Q: What does r²SCAN give for Zr$_{2}$NiGe$_{2}$ (C2/m)?
A: The volume per atom is 16.9 Å3/atom.

Q: What does r²SCAN give for Fe2CoNi5Al4 (P-3m1)?
A: The site magnetic moment (max.) is 3.04 μ_B, the saturation magnetic polarisation J$_{s}$ is 0.00 T, the unsigned degree of spin polarisation at E$_{F}$ is 0.00 % and the FM stabilisation energy against the most favourable competing order is -8 meV per magnetic atom.

Q: What does r²SCAN give for Y$_{2}$TiFe$_{6}$Os$_{3}$B$_{6}$ (R$\bar{3}$m)?
A: The site magnetic moment (max.) is 2.06 μ_B, the saturation magnetic polarisation J$_{s}$ is 0.00 T and the unsigned degree of spin polarisation at E$_{F}$ is 0.00 %.

Task: estimate the r²SCAN result for the (110) surface of RaZrO3 (Pm-3m).
Answer: surface energy σ 1.36 J/m²

Task: estimate the r²SCAN result for ordered Fe$_{3}$Ge$_{0.5}$Si$_{0.5}$ (P4/mmm).
Answer: ΔH$_{f}$ -0.11 eV atom⁻¹

Task: estimate the r²SCAN result for TiCrIr₂ (I4/mmm, no. 139).
Answer: ΔH$_{f}$ -0.61 eV atom⁻¹

Q: What does r²SCAN give for the (110) surface of Li4W2Mn3H18 (Imm2) (no spin)?
A: The surface energy σ is 0.53 J/m².

Q: What does r²SCAN give for CuV$_{8}$O$_{20}$ (C2) (remark: the magnetic order is undecided)?
A: The net spin moment is 0.03 μB per atom.

Q: What does PBEsol+DMFT at 600 K with a fixed double counting, paramagnetic give for Y$_{2}$MgCo$_{5}$Ni$_{4}$ (Cm)?
A: The mass enhancement m*/m from DFT+DMFT is 2.03, the coefficient of the T-linear electronic heat capacity per formula unit in DMFT is 106.0 mJ/(mol K²), the max. local √⟨m_z²⟩ (DMFT) is 1.59 μ_B and the maximum single-axis long-lived local moment of the paramagnetic phase from DMFT is 0.86 μ_B.

Task: estimate the r²SCAN result for V3Re4Mn (Im-3m).
Answer: net spin moment 0.29 μB per atom

Task: estimate the r2SCAN+DMFT at 600 K result for KBa$_{3}$Sr$_{4}$Ta$_{2}$V$_{6}$O$_{24}$ (R$\bar{3}$m) (double counting: following, bands: r2scan, kelvin: 600).
Answer: magnetic-ion contribution to the states at the poorer edge of the DMFT gap (0 if there is no gap or a wide band sets it) 0.00 %

Q: What does r²SCAN give for La$_{12}$Ni$_{6}$Au (Im$\bar{3}$)?
A: The modulus of rigidity is 12 GPa and the Young's modulus is 34 GPa.

Task: estimate the r2SCAN, harmonic result for perovskite barium zirconium sulfide (element: Ba).
Answer: RMS displacement of Ba along one axis at 298 K (r2SCAN) 0.121 Å

Q: What does a learned potential, on a structure that the potential relaxed and DFT didn't give for lithium selenide (Li$_{2}$Se) (P4/nmm)?
A: The volume after relaxation with a machine-learning interatomic potential instead of DFT is 16.50 Å3/atom, the MLIP formation energy (MLIP-relaxed structure, no DFT relaxation) is -1.390 eV atom⁻¹ and the MLIP energy above competing phases (MLIP-relaxed structure, no DFT relaxation) is 74 meV atom⁻¹.
In experiments on Li2Se (Fm-3m), the volume is 18.05 Å³/atom (diffraction) and the formation enthalpy is -425.9 kJ/mol (298.15 K, bomb calorimetry).

Q: What does RPBE against the same mixture relaxed again give for LiZn$_{2}$ScS$_{4}$ (P3m1) (compare: mixture)?
A: The energy above the competing-phase mixture (RPBE) is 28 meV atom⁻¹.

Q: What does r²SCAN give for Ba3CaH7 (Cmcm)?
A: The ΔH$_{f}$ is -0.57 eV atom⁻¹.